Q: What does r2SCAN+D3(BJ) give for Sc2Rb2F4Br3Cl in I4mm?
A: The static εr is 6.9.

Task: estimate the PBEsol result for Na2KPOS3 in Cm (at p = 0.5 GPa).
Answer: static εr 7.6

Q: What does PBEsol give for K2Li2ThS4 in C2/m?
A: The static εr is 11.0.

Task: estimate the r²SCAN result for calcium oxide (CaO) (ε_biax = +1.6% in the (111) plane).
Answer: static εr 15.0
In experiments on unstrained CaO (Fm-3m), the static permittivity is 11.8 (283 K, dielectric measurement at 2 MHz).